Simulation summary

Ga<sub>2</sub>NAs (P-4m2, #115)
functional: PBEsol
remark: without LO-TO splitting
highest Γ-point phonon frequency: 502 cm^-1

TiIrPdCu (F-43m, #216)
functional: PBEsol
remark: without LO-TO splitting
highest Γ-point phonon frequency: 237 cm^-1

CsBr2 (C2/m)
functional: PBE0
remark: without LO-TO splitting
highest Γ-point phonon frequency: 249 cm^-1

TiNbMoZn (P4mm, #99), [001] axis strained uniaxially by -1%
functional: r²SCAN
remark: without LO-TO splitting
highest Γ-point phonon frequency: 280 cm^-1

CaLuSeS (R3m)
functional: HSE12s
remark: without LO-TO splitting
highest Γ-point phonon frequency: 282 cm^-1

CaGaH<sub>5</sub> (P2<sub>1</sub>, #4), (001) plane strained biaxially by +1%
functional: SevenNet-l3i5 (machine-learned potential)
remark: without LO-TO splitting
highest Γ-point phonon frequency: 2039 cm^-1

NaAgAl<sub>2</sub>S<sub>4</sub> (I-4, #82), (001) plane strained biaxially by +2%
functional: PBEsol
remark: without LO-TO splitting
highest Γ-point phonon frequency: 441 cm^-1

Cs<sub>3</sub>AgTe (P6<sub>3</sub>/m, #176), [0001] axis strained uniaxially by -0.5%
functional: PBEsol
remark: without LO-TO splitting
highest Γ-point phonon frequency: 162 cm^-1

BN (Fmm2, #42), +5.4% [001]/[010] shear strain
functional: BEEF-vdW
remark: doubtful: it relaxed to a cell whose proportions differ from the given one's by over 8%; without LO-TO splitting
highest Γ-point phonon frequency: 1333 cm^-1
measured: unstrained BN (hexagonal, AA' stacking, P63/mmc): highest zone-centre phonon 1366 cm⁻¹ (Raman spectroscopy)

YMoGe (P4/nmm, #129), constrained to the YTaGe lattice
functional: HSE06
remark: doubtful; without LO-TO splitting
highest Γ-point phonon frequency: 246 cm^-1

InAl<sub>4</sub>P<sub>3</sub>As<sub>2</sub> (Imm2, #44)
functional: SevenNet-l3i5 (machine-learned potential)
remark: without LO-TO splitting
highest Γ-point phonon frequency: 417 cm^-1

HfTi<sub>2</sub>O<sub>6</sub> (P-31m, #162)
functional: PBEsol
remark: without LO-TO splitting
highest Γ-point phonon frequency: 758 cm^-1

Cu<sub>2</sub>ZnZrSe<sub>4</sub> (I-42m, #121)
functional: r²SCAN
remark: without LO-TO splitting
highest Γ-point phonon frequency: 263 cm^-1

Zr2N2Se (P63/mmc), at 12 GPa
functional: SevenNet-0 (machine-learned potential)
remark: without LO-TO splitting
highest Γ-point phonon frequency: 525 cm^-1

BaRh<sub>3</sub>B<sub>2</sub> (P6/mmm, #191), +2% (0001) biaxial strain, out-of-plane dimension fixed
functional: PBEsol
remark: without LO-TO splitting
highest Γ-point phonon frequency: 531 cm^-1

La<sub>4</sub>ZrPb<sub>3</sub>O<sub>4</sub> (I4mm, #107)
functional: MACE-MPA-0 (machine-learned potential)
remark: without LO-TO splitting
highest Γ-point phonon frequency: 461 cm^-1

CsRb5Au2Br4 (C2/m), -1% biaxial strain in the (001) plane
functional: PBEsol
remark: without LO-TO splitting
highest Γ-point phonon frequency: 90 cm^-1

Rh<sub>2</sub>AuZn<sub>3</sub> (Cmmm, #65)
functional: SevenNet-l3i5 (machine-learned potential)
remark: without LO-TO splitting
highest Γ-point phonon frequency: 195 cm^-1

BaRh<sub>2</sub>Mg<sub>3</sub> (P6/mmm, #191)
functional: SevenNet-0 (machine-learned potential)
remark: doubtful: it relaxed to a cell whose proportions differ from the given one's by over 8%; without LO-TO splitting
highest Γ-point phonon frequency: 321 cm^-1

BaHBrCl (Pm)
functional: HSE06
remark: without LO-TO splitting
highest Γ-point phonon frequency: 4386 cm^-1

CuAlSn2O6 (R3), at 4 GPa
functional: rigid-ion Morse (force field)
remark: without LO-TO splitting
highest Γ-point phonon frequency: 837 cm^-1

Hf2SnS2Se4 (P3m1)
functional: rVV10
remark: without LO-TO splitting
highest Γ-point phonon frequency: 307 cm^-1

CsVOBr3Cl (P1)
functional: r2SCAN+rVV10
remark: without LO-TO splitting
highest Γ-point phonon frequency: 1057 cm^-1

RuAgGaAl (F-43m, #216)
functional: MACE-MPA-0 (machine-learned potential)
remark: without LO-TO splitting
highest Γ-point phonon frequency: 242 cm^-1